| Compound | Space group | Case | Functional | Remark | Result | experiment |
|---|---|---|---|---|---|---|
| SnGe | Pmma | - | GGA-PBE | - | density of states N(E) averaged over approximately EF ± 0.4 eV 0.119 states/eV per atom | - |
| SiGe | P-6m2 | +2.4% biaxial strain in the (10-10) plane | GGA-PBE | - | elastic strain energy 12.92 meV atom⁻¹; average in-plane stress (tensile positive) 3.734 GPa | - |
| LaY₅Al₂O₁₂ | Cm | under +1.12% shear between [001] and [010] | r²SCAN | doubtful | harmonic average of the effective mass of holes over crystal directions 1.979 m₀ | - |
| theta-Ni₂Si | - | - | GFN1-xTB (tight binding) | - | atomic volume 12.7 Å³/atom | volume 10.22 Å³/atom (diffraction) |
| HgSO₄ | F4̄3m | - | GGA-PBEsol | - | computed band gap Eg 1.40 eV | HgSO4 (Pmn21): band gap 4.13 eV (298 K, UV-Vis-NIR transmittance) |
| InGaAsP | Pmm2 | - | MACE-MPA-0 (machine-learned potential) | without LO-TO splitting | ω_max(Γ) 309 cm⁻¹ | - |
| IrCo | R3̄m | - | vdW-DF2 | not the ground state | magnetic moment 0.85 μB/atom | - |
| In₂AlP₂Sb | I4̄m2 | fixed In₂AlAs₂Sb cell | HSE | - | computed band gap Eg 0.55 eV | - |